Computed values

PET-OMat-S (machine-learned potential) gives rock-salt ScN [Fm-3m] (+3% biaxial strain in the (001) plane, other dimensions held) (remark: without LO-TO splitting) an ω_max(Γ) of 284 cm⁻¹. In the lab, ScN (Fm-3m) shows a highest zone-centre phonon of 340.7 cm⁻¹ (film, spectroscopic ellipsometry). PET-OMat-S (machine-learned potential) predicts that tetragonal B4NPAs2 [P-42m] (remark: without LO-TO splitting) has an ω_max(Γ) of 832 cm⁻¹. PET-OMat-S (machine-learned potential) gives rock-salt TiN [Fm-3m] (at 9 GPa) (remark: without LO-TO splitting) an ω_max(Γ) of 522 cm⁻¹. SevenNet-0 (machine-learned potential) gives BaSnRu2O6 [Imm2] (remark: without LO-TO splitting) an ω_max(Γ) of 596 cm⁻¹.